DFT results

## hexagonal F₃H₃O₃Sm₂ (No. 174)
vdW-DF-cx results
formation energy per atom: -2.81 eV atom⁻¹

## Ba2Rh3Pb (P63/mmc)
r²SCAN results
formation energy per atom: -0.23 eV atom⁻¹

## tetragonal GdLiO₄Si (No. 82)
GGA-PBE results
formation energy per atom: -2.88 eV atom⁻¹

## tetragonal LiTl₄Cl₅ (lithium thallium chloride) (No. 83)
r²SCAN results
formation energy per atom: -1.32 eV atom⁻¹

## orthorhombic Cs₂PtHg intermetallic (No. 63)
r²SCAN results
formation energy per atom: -0.16 eV atom⁻¹

## BaAlGe (P63/mmc)
r²SCAN results
formation energy per atom: -0.58 eV atom⁻¹

## hexagonal Yb₅Pb₃ intermetallic (No. 193)
r²SCAN results
formation energy per atom: -0.65 eV atom⁻¹
measured: formation enthalpy = -462 kJ/mol (298 K, Knudsen effusion mass spectrometry)

## orthorhombic LaPtZn₂ intermetallic (No. 63)
r²SCAN results
formation energy per atom: -0.77 eV atom⁻¹

## hexagonal BaZnSn intermetallic (No. 194)
r²SCAN results
formation energy per atom: -0.64 eV atom⁻¹

## orthorhombic AsBa₃I₃ (No. 47)
r²SCAN results
formation energy per atom: -1.88 eV atom⁻¹

## tetragonal Ag₃BrI₂ (No. 139)
r2SCAN+rVV10 results
formation energy per atom: -0.31 eV atom⁻¹

## tetragonal Sc₂Pd₃AgSi₄ (scandium palladium silver silicide) (No. 129)
r²SCAN results
formation energy per atom: -0.70 eV atom⁻¹